Computed values

SevenNet-0 (machine-learned potential) gives TiCrAlC [P3m1] a mean atomic volume of 12.5 Å³/atom.
DFT-LDA predicts that theta-alumina (+1.6% uniaxial strain along [010], other dimensions held) has an average nearest-neighbor distance ⟨d$_{NN}$⟩ of 1.785 Å, a shortest center-to-vertex distance in the O coordination polyhedron of 1.755 Å and a longest O bond length in the first coordination shell of 2.005 Å.
MS2 gives tetragonal barium titanate [P4mm] (at 5 GPa) an electron effective mass of 0.64 m_0. Experimentally, BaTiO3 (P4mm) has an electron mass of 6.5 m_e (n-type).
r2SCAN meta-GGA predicts that SiSn [P6$_3$mc] (+2% uniaxial strain along [1-100]) has a strain energy per atom of 3.762 meV per atom and a uniaxial stress (tension positive) of 2.225 GPa.
SCAN gives WN (tungsten mononitride) [P6$_3$mc] a DOS near E$_F$ (about ±0.4 eV) of 0.368 states/eV per atom.
r²SCAN+rVV10 predicts that WVS2Te2 [P3m1, trigonal] has a DOS at E$_F$ of 0.193 states/eV per atom, a spin polarization near the Fermi level of -50.26 % and a largest on-site spin moment of 0.935 μB.
GGA-PBE gives HfTiSiGe [Pmm2] (at 6 GPa) a length of lattice vector a of 3.760 Å, a unit-cell parameter b of 7.508 Å, a c-axis lattice parameter of 4.574 Å, a calculated density of 8.414 g/cc, an average nearest-neighbor distance ⟨d$_{NN}$⟩ of 2.624 Å and a shortest center-to-vertex distance in the Hf coordination polyhedron of 2.724 Å.
PET-OMat-S+D3(BJ) (machine-learned potential) gives Cs$_2$TiF$_6$ (cesium hexafluorotitanate) [P$\bar{3}$m1] (+1.5% biaxial strain in the (0001) plane, other dimensions held) a strain energy per atom of 1.619 meV per atom and a mean in-plane stress (negative in compression) of 0.870 GPa.
rev-vdW-DF2 predicts that SnZn$_2$Se$_2$Te [P3m1] has a formation enthalpy of -0.36 eV per atom.
revPBE+D3(BJ) predicts that T2-MgAl$_2$C$_2$ [P$\bar{3}$m1] has a computed bandgap energy of 1.71 eV.
DFT-LDA gives 8H-zinc sulfide an electron effective mass of 0.17 m_0. In experiments on ZnS (phase not stated), the electron mass is 0.28 m_e (at Γ).
GGA-PBEsol gives bcc iron [Im$\bar{3}$m] (+2.4% uniaxial strain along [001]) a mean atomic volume of 10.9 Å³/atom. Experimentally, unstrained Fe (Im-3m) has a volume of 11.73 Å³/atom (diffraction).